Computed values

According to PBE, BaFe2HfO6 in P4/mmm has an energy of formation of -1.89 eV/atom.
According to GFN1-xTB (tight binding), L12 Ni<sub>3</sub>Si (+2.4% biaxial strain in the (111) plane) (remark: without LO-TO splitting) has a top optical phonon of 157 cm-1.
According to r2SCAN, cubic Rb<sub>2</sub>SiF<sub>6</sub> in Fm-3m (remark: without LO-TO splitting) has a top optical phonon of 726 cm-1. As measured, it has a highest zone-centre phonon of 732 cm⁻¹ (powder, infrared absorption in Nujol mull).
At the PBE level, Fe5Co3 in Cmmm shows a volume of 11.5 Å³/atom.
According to SevenNet-0 (machine-learned potential), rhombohedral NaTiO<sub>2</sub> (sodium titanium oxide) in R3m has an energy of formation of -2.46 eV/atom.
According to PBE, L12 ZrIr<sub>3</sub> has a calculated band gap of 0.00 eV.
According to PET-MAD-S 1.6 (machine-learned potential), trigonal AlGaN<sub>2</sub> (aluminum gallium nitride) in P3m1 has a volume of 10.9 Å³/atom.
According to PBEsol, a sheet of Hf2ZrS2Se4 (+2.25% uniaxial strain in its plane, at right angles to a shortest lattice vector) has a calculated smallest direct gap of 1.216 eV.
According to LDA, trigonal CdZnSSe in P3m1 (-3.6% uniaxial strain along [0001]) has an energy relative to the unstrained cell of 8.703 meV/atom and a uniaxial stress, positive in tension of -3.222 GPa.
According to PBE, L12 Pd<sub>3</sub>Au (-1% biaxial strain in the (110) plane) (remark: without LO-TO splitting) has a top optical phonon of 197 cm-1.
At the r2SCAN level, trigonal Pb<sub>5</sub>C<sub>3</sub>Ge<sub>2</sub> in P3m1 shows a volume of 23.9 Å³/atom.
At the r2SCAN+D3(BJ) level, rhombohedral AsI<sub>3</sub> in R-3 (-0.8% uniaxial strain along [1-100]) shows a volume of 38.3 Å³/atom. Experiment gives unstrained AsI3 (R-3) a volume of 40.19 Å³/atom (diffraction).